First-principles data

B3 AlAs, +0.75% biaxial strain in the (110) plane by GW (G0W0 from HSE06) → theoretical smallest direct gap 3.200 eV; vs experiment: unstrained AlAs (F-43m): smallest direct gap = 3.02 eV
SrZn2O3 (space group Immm) by MS1 → theoretical smallest direct gap 2.203 eV
BaMgCu2V2O8 (space group P-3) by DFT (LDA) → theoretical smallest direct gap 1.913 eV
rhombohedral AlIn$_{3}$Sc$_{3}$N$_{7}$ (space group R3m) by DFT (LDA) → theoretical smallest direct gap 1.051 eV
monoclinic BiSbSe$_{2}$Te (space group P2$_{1}$/m), at 3 GPa by vdW-DF-cx → theoretical smallest direct gap 0.204 eV; vs experiment: BiSbSe2Te (tetradymite solid solution, R-3m) at ambient pressure: band gap = 0.3 eV (77 K, scanning tunneling spectroscopy)
SrCa2Se3 (space group P-3m1) by DFT (r2SCAN) → theoretical smallest direct gap 3.351 eV
orthorhombic AgHS (space group Aem2) by GW (G0W0 from PBEsol) → theoretical smallest direct gap 3.696 eV
monoclinic ZrBa$_{2}$Li$_{2}$S$_{5}$ (space group C2/m), -0.5% biaxial strain in the (001) plane by hybrid DFT (HSE06) → theoretical smallest direct gap 2.246 eV
orthorhombic Ag$_{2}$GeS$_{2}$Te (space group Imm2) by revPBE0 → theoretical smallest direct gap 1.668 eV
Sr2PbO4-type SnCd$_{2}$O$_{4}$ by LMBJ → theoretical smallest direct gap 2.705 eV
wurtzite InP (space group P63mc) by hybrid DFT (HSE06) → theoretical smallest direct gap 1.450 eV; vs experiment: InP (P63mc): band gap = 1.42 eV (nanostructure, 300 K, photoluminescence)
monoclinic ThLi$_{2}$Cs$_{2}$O$_{4}$ (space group C2/m), on the lattice of Rb2Li2ThO4 by HLE16 → theoretical smallest direct gap 3.837 eV
CdSiP2 (space group I-42d), +2% biaxial strain in the (100) plane, other dimensions held by mTASK → theoretical smallest direct gap 2.523 eV; vs experiment: unstrained CdSiP2 (chalcopyrite, I-42d): smallest direct gap = 2.71 eV (90 K, thermoreflectance)
trigonal InAg$_{2}$LaO$_{4}$ (space group P$\bar{3}$m1) by SCAN → theoretical smallest direct gap 1.592 eV
tetragonal Al$_{2}$InBN$_{4}$ (space group P$\bar{4}$2m), at 2.5 GPa by hybrid DFT (HSE06) → theoretical smallest direct gap 3.401 eV
cubic PtTl$_{2}$F$_{6}$ (space group Fm$\bar{3}$m), on the lattice of Cs2PtF6 by HSE12s → theoretical smallest direct gap 4.958 eV